Computed values

Ca3FeRhO6 [R-3c]; r²SCAN; volume: 11.8 Å³/atom [experimental value: volume 11.94 Å³/atom (diffraction)]
Ni2O(SO4) [I41/amd]; r2SCAN+U; theoretical band gap: 2.95 eV